Calculated properties

When CuSeF (space group C2/m, #12) is calculated with r²SCAN+D3(BJ), the volume is 16.2 Å³ per atom.
We ran PET-OMat-S (machine-learned potential) on In3Hg2Li3Se8 (space group P-4, #81) and found that its volume is 28.0 Å³ per atom.
We ran DFT-r2SCAN on MnSn2 (space group I4/mcm) (+2.4% biaxial strain in the (110) plane) and found that its volume is 22.2 Å³ per atom. In experiments on unstrained MnSn2 (I4/mcm), the volume is 19.94 Å³/atom (157 K, diffraction).
We ran DFT-PBEsol on In3Pd2Y3 (space group P-62m, #189) and found that its volume is 22.6 Å³ per atom.
When CoRuMo2 (space group P4/mmm, #123) is calculated with MACE-MPA-0 (machine-learned potential), the volume is 14.0 Å³ per atom.
We ran DFT-PBEsol on Al4GaPSb4 (space group R3m, #160) and found that its volume is 27.3 Å³ per atom.
When CoRuMo (space group Amm2, #38) ((001) plane strained biaxially by +0.5%) is calculated with DFT-r2SCAN, the volume is 13.1 Å³ per atom.
We ran HSE06+D3 on GaInS3 (space group R3m, #160) and found that its volume is 20.7 Å³ per atom.
We ran DFT-PBEsol on Al5W (space group R32, #155) and found that its volume is 15.1 Å³ per atom.
When Zr5Zn2C3 (space group R-3m) is calculated with DFT-PBEsol, the volume is 15.9 Å³ per atom.
When Al5In2As6P (space group R3m, #160) is calculated with MACE-MPA-0 (machine-learned potential), the volume is 24.6 Å³ per atom.
We ran DFT-PBEsol on SnRb2H5F (space group I4mm, #107) (uniaxial strain ∥ [100]: +1.5%) and found that its volume is 17.0 Å³ per atom.
We ran DFT-HSE06 on ilmenite-type ZnSiO3 (space group R-3) and found that its volume is 9.0 Å³ per atom. As measured, ZnSiO3 (C2/c) has a volume of 11.05 Å³/atom (diffraction).
We ran BEEF-vdW on Au4Ge (space group I4/m, #87) and found that its volume is 18.8 Å³ per atom.
When Cd3MgS3Se (space group Pmmm, #47) ((100) plane strained biaxially by +0.75%) is calculated with DFT-r2SCAN, the volume is 20.6 Å³ per atom.
When Cs3Rb2CuSbP (space group R3m) is calculated with PET-OMat-S (machine-learned potential), the volume is 40.0 Å³ per atom.
We ran r²SCAN+D3(BJ)-ATM on C6H9N3S2 (space group P21) (+1.2% biaxial strain in the (001) plane) and found that its volume is 12.0 Å³ per atom.
When NiCaO2 (space group P4/mmm, #123) is calculated with SevenNet-0 (machine-learned potential), the volume is 12.3 Å³ per atom.
We ran PET-MAD-S 1.6 (machine-learned potential) on In3Al2B2N7 (space group I4mm) (at 9 GPa) and found that its volume is 9.8 Å³ per atom.
When BiNdLaO2 (space group P4/mmm, #123) is calculated with DFT-PBEsol, the volume is 22.0 Å³ per atom.
We ran DFT-r2SCAN on Sc3C2 (space group P-3m1, #164) and found that its volume is 16.6 Å³ per atom.
We ran DFT-r2SCAN on Ga4InP2As3 (space group Imm2, #44) (uniaxial strain ∥ [010]: -2%) and found that its volume is 22.5 Å³ per atom.
We ran DFT-r2SCAN on Sc4PSeS2 (space group P2/m, #10) ((100) plane strained biaxially by -2%) and found that its volume is 18.3 Å³ per atom.
We ran EAM (force field) on PtAg3 (space group Pm-3m) (at 8 GPa) and found that its volume is 15.2 Å³ per atom.